First-principles data

- PdNiK4As4 (space group C2/m): revPBE (remark: doubtful: it includes the strain energy of another functional's geometry) formation enthalpy -0.44 eV per atom
- Pb6OS5 (space group C2/m): PBE formation enthalpy -0.58 eV per atom
- BiCd2AsSe6 (space group P31m): LDA (remark: doubtful: it includes the strain energy of another functional's geometry) formation enthalpy -0.12 eV per atom
- CrCuAsBr (space group R3m): PET-OMat-S (machine-learned potential) formation enthalpy -0.02 eV per atom
- ordered In0.5Ga0.5AlS3 (space group P-3m1): PBE (remark: doubtful: it includes the strain energy of another functional's geometry) formation enthalpy -0.68 eV per atom
- L12 Pt3Ag: PET-OMAD-S (machine-learned potential) formation enthalpy 0.03 eV per atom
- CsCl-type LiAg (space group Pm-3m): PBEsol formation enthalpy -0.19 eV per atom
- PtCoB2 (space group Pmn21): MACE-MPA-0 (machine-learned potential) formation enthalpy -0.13 eV per atom
- IrZnCoO4 (space group P4122): PBE+U formation enthalpy -1.32 eV per atom
- CoMnBaAs2 (space group I-4m2): vdW-DF-C09 (remark: doubtful) formation enthalpy -0.62 eV per atom
- Al2CdO4 (space group R3m): MACE-MPA-0 (machine-learned potential) formation enthalpy -2.53 eV per atom; vs expt.: Al2CdO4 (Fd-3m): formation enthalpy -1917 kJ/mol (298 K, Kubaschewski's thermochemical tables)
- MoNb3Ta2C6 (space group P3m1): PET-OMat-S (machine-learned potential) formation enthalpy -0.46 eV per atom